Simulation summary

Calculations on NaGaSiTe₄ [I-4, #82] with r2SCAN+rVV10 yield a magnetic moment of 0.00 μB/atom. With PBE, we obtain for MnAl [P4/nmm, #129] a volume of 12.6 Å³/atom. With HSE06, we obtain for PbInF₇ [P2₁, #4] a calculated least direct gap of 3.39 eV. With r²SCAN, we obtain for RbPt₂Ge₂ [I4/mmm, #139] a density of 8.62 g/cm³, an energy above competing phases of -33 meV/atom, a cohesive energy of 4.45 eV/atom and a states at Fermi level of 0.57 per eV per atom. With PBE, we obtain for Ba₅LaBi₃ [Fmmm, #69] an energy above competing phases of 50 meV/atom. With HSE06, we obtain for Tm₂(CN₂)₃ [C2/m, #12] (remark: 4f levels left out) a calculated band gap of 3.66 eV. With RPBE, we obtain for YAgSi(11-21) [P-62m, #189] a barrier to splitting gaseous NH3 in RPBE of 0.10 eV, a barrier to splitting adsorbed NH3 in RPBE of 1.03 eV, a transition-state energy for splitting NH3 in RPBE of 0.10 eV, an adsorption energy of whole NH3 in RPBE of -0.93 eV and an energy of NH3's fragments side by side in RPBE of -0.75 eV. With r2SCAN+rVV10, we obtain for the (10-14) surface of TlBO3 [R-3c] a semilocal ionisation energy of 7.19 eV and a semilocal electron affinity of 5.94 eV. With r²SCAN, we obtain for Tl₂PtF₆ [P-3m1, #164] a volume of 16.3 Å³/atom. Calculations on Sr2MgBr6 [P21/c] with r²SCAN yield a volume of 30.3 Å³/atom. Calculations on ZrRhBi [F-43m, #216] with r2SCAN+rVV10 yield a formation energy of -0.84 eV/atom. With effective-mass theory with HSE06 parameters and dopant level, we obtain for +0.6%-strained InP with Zn doping of 1×10¹⁵ cm⁻³ a binding energy of 36.0 meV. Calculations on Pt3In7 [Im-3m] with PBE yield a volume of 22.2 Å³/atom. When Pt3In7 (Im-3m) is measured, the volume is 20.95 Å³/atom (293 K, diffraction). Calculations on NiPtBe₂(110) [Fm-3m, #225] (ISPIN = 1) with PBE yield a surface energy of 1.94 J/m2. Calculations on Pa3O4N2Br [R-3m] with PBE yield a magnetic moment of 0.00 μB/atom. With r²SCAN, we obtain for Dy₂NiSi₂(013) [Immm, #71] a surface energy of 1.48 J/m2. Calculations on TlAlSe2 [C2/m] with HSE06+D3 yield a magnetic moment of 0.00 μB/atom. With r2SCAN+rVV10, we obtain for Rb₂P₂S₆ [Immm, #71] a volume of 26.6 Å³/atom. With r²SCAN, we obtain for W₂SiB [Cmcm, #63] a volume of 12.2 Å³/atom. Calculations on ThGeS [P4/nmm] with r²SCAN yield a calculated band gap of 0.00 eV. Calculations on La₅Sb₃Br(0001) [P6₃/mcm, #193] with r2SCAN+rVV10 yield a surface energy of 0.94 J/m2. With r²SCAN, we obtain for V₂B₃ [Cmcm, #63] a mean surface energy of the equilibrium shape of 2.93 J/m², a flatness of the equilibrium shape of 1.08, an elongation of the equilibrium shape of 1.1, a sphericity of the equilibrium shape of 0.89 and a formation energy of a 5 nm particle of -0.646 eV per atom. With PET-MAD corrected by r2SCAN, by classical dynamics, we obtain for KLa2CuTe4 [P2/m] (element: Cu, temperature: 600, vacancies: 0) (remark: an upper limit) a log10 of Cu's tracer diffusion coefficient (or its upper limit) at 600 K in the perfect crystal, in dynamics under a potential corrected by DFT of -6.34 cm²/s and a log10 of Cu's ionic conductivity (or its upper limit) at 600 K in the perfect crystal, in dynamics under a potential corrected by DFT of -2.33 S/cm. Calculations on HfPdAs [P-62m, #189] with r²SCAN yield a magnetic moment of 0.00 μB/atom. Calculations on Si: silicon with 1 B and 2 O added, and 2 Si removed, in charge state −1, structure 7a01de with PBEsol yield an energy from the start of 0.19 eV. Calculations on AgGaSnS₄ [I-4, #82] with r2SCAN+rVV10 yield a volume of 23.3 Å³/atom. With r2SCAN+rVV10, we obtain for BeAlB(111) [F-43m, #216] a surface energy of 1.80 J/m2. Calculations on BSe [R3m, #160] with optB88-vdW yield a calculated band gap of 1.81 eV. With r2SCAN, we obtain for ZnSe–ZnS alloy (8% ZnS) doped with Na to 10^17 cm⁻³, grown at 775 °C, anion share 1 and a hydrogen partial pressure of 10^−1 bar, with a post-growth anneal at 500 °C (remark: hydrogen from H2 or its compound with the anion, whichever gives it the lower chemical potential; in holes, at the solubility limit) a log10 of the doping limit per cm³ of 17.71. Calculations on Mo₂Ga₂C [P6₃/mmc, #194] with r²SCAN yield a volume of 14.4 Å³/atom. With PBE, we obtain for CsPt₂Ag₃ [P6/mmm, #191] a density of 10.30 g/cm³, an energy above competing phases of 173 meV/atom, a cohesive energy of 3.09 eV/atom and a states at Fermi level of 0.63 per eV per atom. With r2SCAN+rVV10, we obtain for Mg₃BN₃ [P6₃/mmc, #194] a formation energy of -1.07 eV/atom.